First-principles data

HSE06@PBE gives KYS2 (R-3m) (+1.5% uniaxial strain along [11-20], other dimensions held) a theoretical E_g^dir of 4.203 eV.
PBE+D3(BJ) gives bismuth monoselenide (F-43m) an atomic volume of 37.7 Å³ per atom. In experiments on BiSe (Fm-3m), the volume is 26.87 Å³/atom (diffraction).
HSEsol predicts that InGaSb2 (Pm) (remark: doubtful: it includes the strain energy of another functional's geometry) has a total energy with respect to the Cm configuration with 58% unlike-atom pairs of 5.601 meV atom⁻¹.
DFT (PBE) predicts that tungsten phosphide (I41md) (remark: without LO-TO splitting) has an ω_max(Γ) of 443 1/cm.
DFT (PBEsol) predicts that iron disulfide (Pnnm) (on the lattice of FeSe2) (remark: doubtful: the gap is so narrow that the bands may be inverted) has an electron effective mass m* of 1.53 m0.
DFT (PBEsol) gives C15 NbCr2 (Fd-3m) (+2.4% biaxial strain in the (001) plane) a near-Fermi-level density of states (DOS, window half-width ≈ 0.2 eV) of 1.047 states/eV per atom, an E_strained − E_unstrained of 11.18 meV atom⁻¹ and a mean in-plane normal stress in the tension-positive convention of 5.229 GPa.
DFT (PBE) gives cubic titanium carbide a near-Fermi-level density of states (DOS, window half-width ≈ 0.2 eV) of 0.150 states/eV per atom and a Fermi velocity averaged over the Fermi surface of 5.677 10⁵ m/s.
PBE+D3 predicts that potassium magnesium hydride (Pm-3m) (-0.75% biaxial strain in the (001) plane) has an E_strained − E_unstrained of 0.344 meV atom⁻¹ and a mean in-plane normal stress in the tension-positive convention of -0.589 GPa.